Calculated properties

PBEsol run on AuInCr₄S₈ (F4̄3m, cubic) finished: a = 10.08 Å, crystal density = 5.033 g/cm3, average nearest-neighbor distance = 2.381 Å
PBEsol run on Hf₃P₂S₃ (P6̄2m, hexagonal), under uniaxial strain of +1.2% in the [112̄0] direction finished: a = 7.018 Å, lattice parameter c = 3.492 Å, crystal density = 7.668 g/cm3, average nearest-neighbor distance = 2.537 Å, smallest first-neighbour distance of phosphorus = 2.763 Å, distance from P to its farthest first-shell neighbor = 2.785 Å
PBEsol run on B2 rhodium aluminide, P = 2.5 GPa finished: a = 2.961 Å, crystal density = 8.309 g/cm3, average nearest-neighbor distance = 2.564 Å, smallest first-neighbour distance of rhodium = 2.564 Å, distance from Rh to its farthest first-shell neighbor = 2.564 Å, ΔV/V0 = -1.131 %; vs experiment: RhAl (CsCl type, Pm-3m) at ambient pressure: a = 2.98 Å; RhAl (Pm-3m) at ambient pressure: density 8.1 g/cm³ (X-ray)
PBE run on A-lanthana, biaxial ε∥ = +1%, (0001) plane finished: a = 3.977 Å, lattice parameter c = 6.108 Å, crystal density = 6.466 g/cm3, average nearest-neighbor distance = 2.458 Å, smallest first-neighbour distance of oxygen = 2.386 Å, distance from O to its farthest first-shell neighbor = 2.748 Å; vs experiment: unstrained La2O3 (P-3m1): density 6.51 g/cm³ (approximate); unstrained La2O3 (hexagonal, P-3m1): a = 3.938, c = 6.136 Å (precipitate in Ti alloy)
PBE run on NbTi₃O₈ (C2/m, monoclinic), biaxial ε∥ = -2.4%, (001) plane finished: a = 9.187 Å, b = 5.841 Å, lattice parameter c = 4.840 Å, crystal density = 4.661 g/cm3, average nearest-neighbor distance = 1.967 Å, smallest first-neighbour distance of niobium = 1.988 Å
rev-vdW-DF2 run on FeSe (iron(II) selenide) (Cmme, orthorhombic), P = 4 GPa finished: a = 5.008 Å, b = 5.110 Å, lattice parameter c = 5.266 Å, crystal density = 6.645 g/cm3, average nearest-neighbor distance = 2.312 Å, smallest first-neighbour distance of iron = 2.312 Å; vs experiment: FeSe (Cmme): a = 5.309, b = 5.331, c = 5.487 Å (50 K, neutron powder diffraction, on the paper's own axes); FeSe (P4/nmm) at ambient pressure: density 6.78 g/cm³
PBE+D3(BJ) run on ordered In₀.₆₂₅Ga₀.₃₇₅Se₀.₇₅S₀.₂₅ (P3m1, trigonal), under uniaxial strain of +1.6% in the [0001] direction finished: a = 3.885 Å, lattice parameter c = 33.21 Å, crystal density = 5.056 g/cm3, average nearest-neighbor distance = 2.556 Å, smallest first-neighbour distance of gallium = 2.456 Å, distance from Ga to its farthest first-shell neighbor = 2.629 Å
r2SCAN run on Ba₃HfTi₂O₉ (Amm2, orthorhombic), under uniaxial strain of -1.2% in the [001] direction finished: a = 12.09 Å, b = 5.805 Å, lattice parameter c = 5.761 Å, crystal density = 6.821 g/cm3, average nearest-neighbor distance = 2.108 Å, smallest first-neighbour distance of titanium = 1.866 Å
PBE run on Ga₂AlN₃ (Cm, monoclinic) finished: a = 11.73 Å, b = 3.188 Å, lattice parameter c = 7.565 Å, crystal density = 5.069 g/cm3, average nearest-neighbor distance = 1.929 Å, β angle of the conventional unit cell = 105.1 deg
PBE run on TaNbS₅ (Pm, monoclinic) finished: a = 4.911 Å, b = 4.763 Å, lattice parameter c = 7.804 Å, crystal density = 4.159 g/cm3, average nearest-neighbor distance = 2.390 Å, β angle of the conventional unit cell = 108.3 deg
PBE+U run on CsKMnO₃ (Cmcm, orthorhombic) finished: a = 6.415 Å, b = 11.96 Å, lattice parameter c = 5.692 Å
PBEsol run on InGaAlAs₃ (Cm, monoclinic) finished: a = 13.61 Å, b = 4.105 Å, lattice parameter c = 5.809 Å, crystal density = 4.937 g/cm3, average nearest-neighbor distance = 2.479 Å, β angle of the conventional unit cell = 115.2 deg
PBEsol run on CsCuO2 (Cmcm), -0.75% biaxial strain in the (001) plane finished: a = 5.220 Å, b = 11.90 Å, lattice parameter c = 5.462 Å, crystal density = 4.473 g/cm3, average nearest-neighbor distance = 2.092 Å, smallest first-neighbour distance of oxygen = 1.826 Å; vs experiment: CsCuO2 (Cmcm): a = 5.22, b = 12.19, c = 5.43 Å (diffraction, on the paper's own axes)
PBE run on CoNiB₂ (Pmn2₁, orthorhombic) finished: a = 2.984 Å, b = 5.432 Å, lattice parameter c = 3.915 Å, crystal density = 7.286 g/cm3, average nearest-neighbor distance = 1.955 Å, smallest first-neighbour distance of cobalt = 2.092 Å
PBEsol run on ordered Hf₁.₅Zr₁.₅Al₃C₅ (P3̄m1, trigonal) finished: a = 3.324 Å, lattice parameter c = 27.39 Å, crystal density = 6.914 g/cm3, average nearest-neighbor distance = 2.131 Å, smallest first-neighbour distance of aluminum = 1.919 Å, distance from Al to its farthest first-shell neighbor = 2.051 Å
r2SCAN run on ordered Sn₀.₄Si₀.₁Ge₀.₅ (R3m, rhombohedral) finished: a = 4.246 Å, lattice parameter c = 52.54 Å, crystal density = 5.261 g/cm3, average nearest-neighbor distance = 2.570 Å
PBEsol run on Sr2PbO4 (Pbam), +0.75% uniaxial strain along [100] finished: a = 6.196 Å, b = 10.05 Å, lattice parameter c = 3.506 Å, crystal density = 6.792 g/cm3, average nearest-neighbor distance = 2.286 Å, smallest first-neighbour distance of lead = 2.129 Å; vs experiment: Sr2PbO4 (orthorhombic Pbam): a = 6.159, b = 10.078, c = 3.502 Å (single crystal, single-crystal X-ray diffraction, on the paper's own axes)
PBE run on ordered Hf₀.₂₅Zr₀.₇₅O₂ (Pmm2, orthorhombic), biaxial ε∥ = +1.5%, (010) plane finished: a = 3.672 Å, b = 7.148 Å, lattice parameter c = 5.357 Å, crystal density = 6.852 g/cm3, average nearest-neighbor distance = 2.067 Å, smallest first-neighbour distance of hafnium = 2.058 Å
PBEsol run on ordered Cd₀.₅Zn₀.₅Te (P3m1, trigonal), biaxial ε∥ = +1.6%, (0001) plane finished: a = 4.480 Å, lattice parameter c = 14.47 Å, crystal density = 5.720 g/cm3, average nearest-neighbor distance = 2.699 Å, smallest first-neighbour distance of zinc = 2.633 Å, distance from Zn to its farthest first-shell neighbor = 2.702 Å
PBE+D3(BJ) run on IrPtO4 (P-3m1), -1.6% biaxial strain in the (0001) plane finished: a = 3.094 Å, lattice parameter c = 8.518 Å, crystal density = 10.61 g/cm3, average nearest-neighbor distance = 2.025 Å, smallest first-neighbour distance of oxygen = 2.015 Å, distance from O to its farthest first-shell neighbor = 2.034 Å
PBE run on ordered Sn₀.₁₂₅Si₀.₃₇₅Ge₀.₅ (Amm2, orthorhombic), biaxial ε∥ = +2.4%, (010) plane finished: a = 4.164 Å, b = 8.063 Å, lattice parameter c = 11.81 Å, crystal density = 4.133 g/cm3, average nearest-neighbor distance = 2.477 Å, smallest first-neighbour distance of tin = 2.621 Å
r2SCAN run on ferroelectric LN finished: a = 5.137 Å, lattice parameter c = 13.88 Å, crystal density = 4.642 g/cm3, average nearest-neighbor distance = 1.913 Å, smallest first-neighbour distance of oxygen = 1.879 Å, distance from O to its farthest first-shell neighbor = 2.239 Å; vs experiment: a = 5.148, c = 13.863 Å (trigonal, 298 K), density 4.64 g/cm³ (trigonal, X-ray density)
PBE run on V₃Fe₃C₄ (Amm2, orthorhombic) finished: a = 2.980 Å, b = 7.755 Å, lattice parameter c = 7.974 Å
PBEsol run on ordered Ba₀.₅Sr₀.₅HfO₃ (P4/mmm, tetragonal) finished: a = 4.133 Å, lattice parameter c = 8.266 Å, crystal density = 7.971 g/cm3, average nearest-neighbor distance = 2.229 Å, smallest first-neighbour distance of strontium = 2.885 Å, distance from Sr to its farthest first-shell neighbor = 2.923 Å